Computed values

| crystal | symmetry | system | expt. | theory | result |
|---|---|---|---|---|---|
| Al2S3 | R-3c, No. 167 | under biaxial strain of -1.5% in the (0001) plane | unstrained Al2S3 (P61): band gap = 4.1 eV | HSE06@PBE | theoretical band gap 3.28 eV |
| MnSn2 | I4/mcm, No. 140 | under biaxial strain of -2.25% in the (100) plane | unstrained MnSn2 (I4/mcm): volume = 19.94 Å³/atom (157 K, diffraction) | PBEsol | volume 18.1 Å³/atom |